First-principles data

1. Zn₂FeTi₂AsP₆O₂₄ (R3, rhombohedral): r2SCAN+U average volume per atom 12 Å³ per atom
2. Ba₄Bi₂O (I4/mmm, tetragonal): r2SCAN+rVV10 average volume per atom 37 Å³ per atom
3. LaIr2Ga3 (P6/mmm): DFT (r2SCAN) average volume per atom 18 Å³ per atom
4. PbSb2O6-type calcium metaantimonate: r2SCAN+rVV10 average volume per atom 13 Å³ per atom [experiment: volume = 13.27 Å³/atom (294 K, diffraction)]
5. La₂EuO₃ (P3̄m1, trigonal): r2SCAN+rVV10 average volume per atom 16 Å³ per atom
6. Ag₃Sb (Pmmn, orthorhombic): DFT (r2SCAN) average volume per atom 19 Å³ per atom [experiment: volume = 19.03 Å³/atom (diffraction)]
7. pyrochlore La₂Ir₂O₇: DFT (r2SCAN) average volume per atom 13 Å³ per atom
8. Bi₄MgO₈ (P1̄, triclinic): DFT (r2SCAN) average volume per atom 16 Å³ per atom
9. Ca₄Cu₃Zn₂P₅ (P6₃/mmc, hexagonal): r2SCAN+rVV10 average volume per atom 18 Å³ per atom [experiment: volume = 18.72 Å³/atom (diffraction)]
10. Nb₁₂Al₃C₈ (P6₃/mcm, hexagonal): DFT (r2SCAN) average volume per atom 13 Å³ per atom
11. Sc₅SbTe₅ (Cm, monoclinic): DFT (r2SCAN) average volume per atom 28 Å³ per atom
12. ScMnPt2 (I4/mmm): DFT (r2SCAN) average volume per atom 16 Å³ per atom
13. Rb₅O₂ (C2/m, monoclinic): r2SCAN+rVV10 average volume per atom 43 Å³ per atom
14. BaCN2 (R-3c): hybrid DFT (HSE06) average volume per atom 20 Å³ per atom
15. Zr₂Ir (I4/mcm, tetragonal): DFT (LDA) average volume per atom 19 Å³ per atom
16. Sm₄Cu₅P₇ (I4̄2m, tetragonal): r2SCAN+rVV10 average volume per atom 17 Å³ per atom
17. BaZnO₂ (barium zinc oxide) (Cmcm, orthorhombic): DFT (r2SCAN) average volume per atom 16 Å³ per atom [experiment: BaZnO2 (P3121): volume = 16.84 Å³/atom (diffraction)]
18. BaCaNi₃Ge₂ (Pmma, orthorhombic): DFT (r2SCAN) average volume per atom 20 Å³ per atom
19. CaSn₃S₄ (Cm, monoclinic): r2SCAN+rVV10 average volume per atom 24 Å³ per atom
20. Ca3PtSn3 (C2/m): r2SCAN+rVV10 average volume per atom 26 Å³ per atom
21. NiRu₅ (Amm2, orthorhombic): DFT (r2SCAN) average volume per atom 13 Å³ per atom
22. scheelite-type sodium technetate(VII): r2SCAN+rVV10 average volume per atom 13 Å³ per atom
23. Sc₃₁CrAg₃₂ (Im3̄m, cubic): DFT (r2SCAN) average volume per atom 20 Å³ per atom
24. Ca2SnO4 (Pbca): DFT (r2SCAN) average volume per atom 14 Å³ per atom [experiment: Ca2SnO4 (Pbam): volume = 13.02 Å³/atom (diffraction)]